With hybrid DFT (HSE06), we obtain for KInTe₂ (I4/mcm) a calculated minimum direct band gap of 1.99 eV. Calculations on Bi₂GeO₅ (C2/m) with DFT (r2SCAN) yield a mass density of 8.38 g/cc, an energy relative to competing phases of 58 meV per atom and a cohesive energy (E_coh) of 4.31 eV per atom. Calculations on BaTa₂Nb₂O₆ (P4/mmm) with DFT (r2SCAN) yield a mass density of 9.05 g/cc, an energy relative to competing phases of 10 meV per atom, a cohesive energy (E_coh) of 7.03 eV per atom and a D(EF) of 0.18 per eV per atom. Calculations on the (0001) surface of NaTbO2 (R-3m) with DFT (r2SCAN) yield a surface energy of 0.9 J/m². Calculations on Mg14CdFeSi8O32 (P-1) with r2SCAN+U (remark: the magnetic order is undecided) yield a magnetic moment per atom of 0.1 μB/atom. With DFT (r2SCAN), we obtain for Pd₂₀Hg₃P₆ (Fm-3m) a magnetic moment per atom of 0.0 μB/atom. Calculations on the HfGaGe(021) surface (Cmcm) with DFT (r2SCAN) yield a surface energy of 1.4 J/m². Calculations on pyrite-type CdO₂ with hybrid DFT (HSE06) yield a volume of 13 Å³/atom. With G0W0@r2SCAN, with spin-orbit coupling where it matters, averaged at 300 K, over all directions, we obtain for AgCd₂InSe₄ (I-42m) (start: r²SCAN, carriers: both) a ⟨me*⟩ (G₀W₀) of 0.11 m0 and a G₀W₀ mean hole effective mass mh* of 0.72 m0. With DFT (r2SCAN), we obtain for MgHfO₃ (R-3) a volume of 11 Å³/atom. Calculations on the Sc₂OSe₂(010) surface (C2/m) with G0W0@r2SCAN, with the vacuum from r2SCAN (remark: about 1.2 eV more on a face of like energy) yield a G₀W₀ ionisation potential (IP) of 5.77 eV and a G0W0 electron affinity of 3.23 eV. Calculations on Th3P4-type La₃Se₄ with DFT (r2SCAN) yield a modulus of rigidity (G) of 23 GPa and an elastic modulus (E) of 62 GPa. With r2SCAN, against HSE06's band edges, we obtain for Mg on Si's site in diamond cubic Si (Fd-3m) an EA − EV of 0.67 eV and a deepest defect transition level, from the nearer of the VBM and CBM of 0.48 eV. Calculations on SbSiTe₃ (R-3) with QSGW with the vertex yield a vertex-corrected QSGW band gap of 1.20 eV and a minimum vertical gap Eg,dir at the vertex-corrected QSGW level of 1.37 eV. Experimentally, SbSiTe3 (R-3) has a band gap of 0.6 eV (powder, optical absorption edge). With r2SCAN+rVV10, we obtain for MgAlAsTe (R3m) a volume of 27 Å³/atom. Calculations on half-Heusler ScPdBi with r2SCAN+rVV10 yield a compression modulus of 100 GPa. With the study of a defect in DD-RSH-CAM (with r2SCAN+rVV10's lattice and size correction), we obtain for a Mg antisite on the Zn site (MgZn) in ordered Mg₀.₇₅Zn₀.₂₅Se (P-43m) a DD-RSH-CAM donor transition level below the conduction band minimum of 3.96 eV and a distance of the deepest charge transition level from the closer band edge, calculated with DD-RSH-CAM of 0.14 eV. With DFT (r2SCAN), we obtain for Y₄Se₃ (Cmmm) a calculated Eg of 0.0 eV. With r2SCAN+D4, we obtain for Tb4P3 (R-3m) a mass density of 6.87 g/cc, an energy relative to competing phases of 25 meV per atom and a D(EF) of 0.26 per eV per atom. Calculations on kappa-Ga2O3 (Pna21) with hybrid DFT (HSE06) yield a calculated minimum direct band gap of 4.28 eV and a calculated band gap in the presence of spin-orbit coupling of 4.28 eV. As measured, it has a smallest direct gap of 4.9 eV (ε (κ)) and a band gap of 4.9 eV (κ). With r2SCAN+rVV10, we obtain for SrGaSiH (P3m1) a volume of 18 Å³/atom. In experiments on it, the volume is 19.00 Å³/atom (diffraction). With DFT (r2SCAN), we obtain for the Na₂CuAl₂(0001) surface (R-3m) a surface energy of 0.2 J/m². Calculations on CrGeTe3 (R-3) with r2SCAN+rVV10 yield a mass density of 5.95 g/cc, an energy relative to competing phases of -44 meV per atom and a cohesive energy (E_coh) of 3.37 eV per atom. Experiment gives it a density of 6.091 g/cm³ (trigonal, 293 K, calculated from X-ray cell). Calculations on Pu₂PCl₂ (R-3m) with r2SCAN+rVV10 yield a calculated Eg of 0.0 eV.